Computed values

Compound  Symmetry  Functional  Remark  Result  measured
zinc-blende AlP  -  AFQMC on cohesion (against r2SCAN)  -  correction by AFQMC to the cohesive energy 0.08 eV per atom  -
MgHgF4  P21/c  r2SCAN+rVV10  -  magnetic moment 0.00 μB/atom  -
Bi3SbO7  P-1  HSE06  -  computed band gap 3.47 eV  band gap = 2.71 eV (powder, UV-vis diffuse reflectance)
Zr3Co8In  P3m1  r²SCAN  -  density 8.54 g/cm³; energy above competing phases 53 meV/atom; cohesive energy 4.96 eV/atom; states at Fermi level 0.96 per eV per atom  -
AgZnInTe3  Cm  G0W0 with the Wannier-Mott model (from r2SCAN)  with the binding by the Wannier-Mott model  computed optical gap by G0W0 and the Bethe-Salpeter equation 1.02 eV; energy of the lowest direct exciton by G0W0 and the Bethe-Salpeter equation 1.02 eV  -
SrFe₂(P₂O₇)₂  P-1  PBEsol+DMFT at 600 K, paramagnetic  -  largest instantaneous local moment along one axis by DMFT 4.76 μB; paramagnet's largest lasting local moment along one axis by DMFT 4.70 μB; gap of the paramagnet by DMFT 4.7 eV  -
K2SrTa2O7  I4/mmm  r²SCAN  -  shear modulus 61 GPa; Young's modulus 155 GPa  -
MgCuP  F-43m  r²SCAN  -  computed least direct gap 0.69 eV  -
Sc₃In₅TaO₁₄  P321  GGA-PBEsol  -  formation energy -2.20 eV/atom  -
Ba₃Si₆O₉N₄  P3  r²SCAN  -  formation energy -2.64 eV/atom  -
ZnAlSbTe  Pmn2₁  r2SCAN+rVV10  -  shear modulus 28 GPa; Young's modulus 72 GPa  -
O3-NaTiO2  R-3m  r²SCAN  -  density 4.03 g/cm³; energy above competing phases -5 meV/atom; cohesive energy 5.56 eV/atom; states at Fermi level 0.29 per eV per atom  -